According to PBE+D3(BJ), neutral V_Si in SnSi₃C₄ (No. 215) (supercell size: 32 atoms, reference: pure elements) (remark: doubtful: it includes the strain energy of another functional's geometry) has a formation energy of 7.4 eV.
Measurements on SiSe2 (Ibam) find a volume of 28.25 Å³/atom (diffraction). At the optB88-vdW level, SiSe₂ (No. 72) shows a volume of 28 Å³ per atom.
According to revPBE, the rock salt MgSe(001) surface (No. 225) (thickness t = 13.6 Å) has an ionization energy of 5.3 eV.
At the DFT (r2SCAN) level, neutral V_Ta in a sheet of TaMoS₄ (supercell size: 36 atoms, reference: pure elements) shows a formation energy of 7.6 eV.
At the DFT (r2SCAN) level, the orthorhombic perovskite NaTaO₃(001) surface (No. 62) (thickness t = 10.9 Å) shows an electron affinity of 3.2 eV.
According to DFT-PBE, the Rb₂NiF₆(110) surface (No. 225) (thickness t = 5.9 Å) has an ionization energy of 7.8 eV.
At the PET-OMat-S (machine-learned potential) level, Au₃Ag₂Cu₇ (No. 115) shows an elastic constant C44 of 44.17 GPa.
According to MACE-MPA-0+D3(BJ) (machine-learned potential), neutral V_In in beta-InSe (indium-rich, 32 atoms/cell) has a formation energy of 2.2 eV.
At the PET-MAD-S 1.6 (machine-learned potential) level, Be₃La₂P₄ (No. 187) shows a volume of 22 Å³ per atom.
According to PET-OMat-S+D3(BJ) (machine-learned potential), the alpha-CaH₂(100) surface (thickness t = 8.9 Å) has a surface energy of 0.8 J/m².
At the PBE+D3(BJ) level, a 2D form of InSb₂Se₄Br (No. 12) (1 layer thick) shows an ionization energy of 5.6 eV.
According to r2SCAN+D3(BJ), a 2D form of orthorhombic SiP₂ (No. 55) (1 layer thick) has a cleavage energy of 0.3 J/m².